Calculated properties

Ti3SSe3Te2 (P3m1) | rVV10 | density of states within about 0.2 eV of the Fermi level 0.414 states/eV per atom | shear modulus (Hill average) 19.48 GPa | Young's modulus (Hill average) 49.32 GPa | elastic constant C11 93.78 GPa | elastic constant C12 25.64 GPa | elastic constant C13 15.05 GPa
AlB3P2As2 (Cmm2) | HSE06 | computed band gap 1.19 eV
Zr2C (P-31m) | HSE06 | density of states within about 0.2 eV of the Fermi level 0.747 states/eV per atom
HgYOSe (C2) | MACE-MPA-0 (machine-learned potential) (remark: doubtful; without LO-TO splitting) | highest zone-center phonon frequency 497 cm⁻¹
Ba2NiPdO6 (P-3m1) | PBEsol (remark: doubtful) | hole mass (harmonic mean over directions) 2.067 m_e
CaYIr2Ga (Imm2) | SCAN | computed band gap 0.00 eV
Ca4MgTe2S3 (Imm2) | HSE06 | volume 25.8 Å³ per atom
LuAlO3 (Imma) | r2SCAN+D3(BJ)-ATM | static dielectric constant 27.4 [lab value: LuAlO3 (hexagonal): static permittivity = 10 (film, accumulation capacitance)]
Y2SiTe (C2/m) | HSE12 | computed band gap 0.00 eV
Li5Pd (P-62m) | MACE-MPA-0 (machine-learned potential) | volume 16.3 Å³ per atom
MgScNO (P4/mmm) | PBEsol on HSE06 bands + SOC (remark: doubtful) | electron mobility at 300 K (mean over directions) 477.8 cm²/(V s) | electron mobility at 300 K (in the basal plane) 692.9 cm²/(V s) | electron mobility at 300 K (along c) 47.60 cm²/(V s) | electron mobility at 300 K (along the stress) 47.60 cm²/(V s) | electron mobility at 300 K (across the stress, on average) 692.9 cm²/(V s) | hole mobility at 300 K (mean over directions) 302.9 cm²/(V s)
In3Al2N3Sb2 (R3m) | r2SCAN (remark: without LO-TO splitting) | highest zone-center phonon frequency 789 cm⁻¹
GaPOS3 (P1), under uniaxial strain of +2.4% in the [001] direction | PBEsol | lowest optical phonon at the zone centre (negative if imaginary) 85.17 cm⁻¹ | mean electronic relative permittivity 4.925 | long-wavelength refractive index (mean over directions) 2.219
ordered Mg0.75Zn0.25O (C2/m), (010) in-plane biaxial strain of +0.8% | PET-OMat-S (machine-learned potential) | energy relative to the unstrained cell 1.345 meV/atom | mean in-plane stress, positive in tension 2.684 GPa
VRh (Cmmm) | PET-OMAD-S (machine-learned potential) | volume 13.1 Å³ per atom [lab value: VRh (P4/mmm): volume = 13.58 Å³/atom (diffraction)]
BeZn3Te4 (I-42m) | PBEsol | volume 26.4 Å³ per atom
CrO (P42/mmc) | PBEsol (remark: not the ground state) | volume 11.2 Å³ per atom
RhSn2 (Fm-3m), (001) in-plane biaxial strain of -1% | PET-MAD-S 1.6 (machine-learned potential) | energy relative to the unstrained cell 1.791 meV/atom | mean in-plane stress, positive in tension -1.369 GPa
TiAlSi (P-62m) | HSE06 (remark: doubtful: it includes the strain energy of another functional's geometry) | formation energy -0.44 eV per atom
YGaF6 (R-3) | LDA | formation energy -3.57 eV per atom
TiMoC (Pmn21) | PBEsol | bulk modulus 245 GPa
ScTaO4 (P21/c) | mTASK | hole mass (harmonic mean over directions) 2.541 m_e
MgLa2GeO6 (R-3), at 10 GPa | PBE0 | computed band gap 6.79 eV
LuBrI2 (P21/m), (010) in-plane biaxial strain of -0.75% | HSE06+D3(BJ) | computed band gap 3.28 eV